Calculated properties

With HSE12s, we obtain for the (11-20) face of ordered Cd0.5Hg0.5S (P3m1) (8.3 Å slab) a calculated energy gap of 2.30 eV. With LDA, we obtain for the (010) face of Sr2AgAl (P2_1/m) (9.3 Å slab) a calculated energy gap of 0.00 eV. With HISS+SOC, we obtain for the (010) face of cotunnite HfO2 (Pnma) (6.6 Å slab) a calculated energy gap of 7.40 eV. In experiments on bulk HfO2 (phase not stated), the band gap is 5.68 eV. With evGW@r2SCAN, we obtain for Co2AsPS2 (Pm) (remark: doubtful) a calculated energy gap of 1.31 eV. With HISS, we obtain for the (101) face of BaBiS2F (P4/nmm) (11.8 Å slab) a calculated energy gap of 1.07 eV. With HSE06, we obtain for the (11-20) face of Co3Zn (P-6m2) (5.0 Å slab) a calculated energy gap of 0.00 eV. Calculations on BiSeI (P2_1/m) with HSE12 yield a calculated energy gap of 2.13 eV. Experiment gives BiSeI (Pnma) a band gap of 1.3 eV (experimental value quoted from Springer Materials). Calculations on RuRh4Al5 (P4/mmm) with HSE12 yield a calculated energy gap of 0.00 eV.